Computed values

According to PET-OMat-S+D3(BJ) (machine-learned potential), Ag2GaAlO4 (space group I-4) has a volume of 13.2 Å3/atom. According to HSE12, Y2CoRh2Ge (space group C2/m) has a volume of 16.8 Å3/atom. As measured, Cr3Pt (Pm-3n) at ambient pressure has a volume of 13.03 Å³/atom (diffraction). At the HSE06 level, A15 Cr3Pt (external pressure of 6 GPa) shows a volume of 12.0 Å3/atom. According to PBEsol, Y2SiSe (space group R-3m) has a volume of 23.7 Å3/atom. According to PBEsol, W3Mo (space group Ama2) has a volume of 15.8 Å3/atom. At the rVV10 level, Ge2S3 (space group R-3) shows a volume of 21.8 Å3/atom. According to HISS, Ge6SiC (space group P3m1) has a volume of 19.3 Å3/atom. According to r²SCAN, BeCdGe2As4 (space group I-4) has a volume of 22.4 Å3/atom. According to r2SCAN+rVV10, AlTe (space group R3m) (external pressure of 8 GPa) has a volume of 26.2 Å3/atom. According to r²SCAN, Sr2IrRhN2 (space group Pmmm) has a volume of 18.5 Å3/atom. According to HSE06, Y3GaO (space group Pm-3m) has a volume of 20.6 Å3/atom. According to PBEsol, ordered AgGaSe0.5S0.5Te (space group C2) (-0.5% isotropic strain within the (001) plane) has a volume of 25.7 Å3/atom. Experiment gives NiSn (P63/mmc) a volume of 18.18 Å³/atom (diffraction). At the PBEsol level, NiSn (space group Cmcm) shows a volume of 15.9 Å3/atom. According to MACE-MPA-0 (machine-learned potential), LaGa4 (space group I4/mmm) has a volume of 20.8 Å3/atom. According to vdW-DF-cx, AuCu4Sn (space group F-43m) has a volume of 14.1 Å3/atom. In the lab, unstrained ZrGeO4 (I41/a) shows a volume of 10.41 Å³/atom (diffraction). According to SG4, ZrGeO4 (space group Cmmm) (+0.75% isotropic strain within the (001) plane) has a volume of 11.2 Å3/atom. According to PBEsol, chalcopyrite ZnSiAs2 (space group I-42d) has a volume of 21.3 Å3/atom. In experiments on Zr2Se (Pnnm), the volume is 19.98 Å³/atom (diffraction). According to LDA, Zr2Se (space group P4/nmm) has a volume of 20.0 Å3/atom. At the r²SCAN level, Ba4PIBr4 (space group Cm) shows a volume of 41.6 Å3/atom. At the PBEsol level, ReFe2Ni (space group P4/mmm) (external pressure of 2.5 GPa) (remark: doubtful: it relaxed to a cell whose proportions differ from the given one's by over 8%) shows a volume of 11.1 Å3/atom. At the HSE12 level, Sc3WRu4 (space group P4/mmm) shows a volume of 15.8 Å3/atom. At the vdW-DF-cx level, Ir2InPb (space group P4/mmm) shows a volume of 18.0 Å3/atom. At the r²SCAN level, In2MnCuF6 (space group Fm-3m) (remark: doubtful) shows a volume of 14.2 Å3/atom. According to HSE06, ordered Sc2Hf0.5Ti0.5In3 (space group I4/mmm) (+2.25% isotropic strain within the (001) plane) (remark: doubtful) has a volume of 22.3 Å3/atom.